PBEsol run on orthorhombic LaAlO3 in No. 74 finished: computed max. energy gap near EF = 3.730 eV, computed E_LUMO − E_HOMO = 3.730 eV [experiment: LaAlO3 (R-3c): band gap 5.6 eV (single crystal, optical measurement)]
MACE-MPA-0 (machine-learned potential) run on hexagonal TiWCo4 in No. 187 finished: K0 = 197 GPa
PBE+D3 run on wurtzite ZnS in No. 186, substitutional Br impurity at the S site (Br_S), 25% Br doping, -0.5% biaxial strain in the (0001) plane (remark: doubtful) finished: total spin moment per cell = 0.224 Bohr magnetons, highest spin magnetic moment among all atomic sites = 0.141 Bohr magnetons
LDA run on RuCoGeSi in P21, (001) surface, 14.1 Å film finished: total magnetic moment per atom = 0.12 μB/atom
r²SCAN run on vacancy-ordered double perovskite Cs2SnCl6 in Fm-3m, (111) surface, 6.2 Å film finished: average nearest-neighbor distance = 2.710 Å, slab thickness between the outermost nuclei = 2.818 Å, separation of the closest pair of atoms = 2.457 Å
vdW-DF-C09 run on PdNi, slab model of the (100) surface, around 13 Å thick, {111} surface in the parent cubic setting, substitutional Au on the outermost Pd sites finished: density of electronic states g(E) within roughly 0.2 eV on either side of the Fermi level = 1.468 states/eV per atom, spin polarisation in the vicinity of the Fermi level = -75.38 %, highest spin magnetic moment among all atomic sites = 0.793 Bohr magnetons
PBE run on orthorhombic ordered TiGa0.5Al0.5(110) in No. 47, 4.6 Å thick film finished: surface formation energy = 1.67 J m-2
PBE run on CoFe, (110) film, about 12 Å thick, with Mn for the outermost Fe finished: work function = 4.63 eV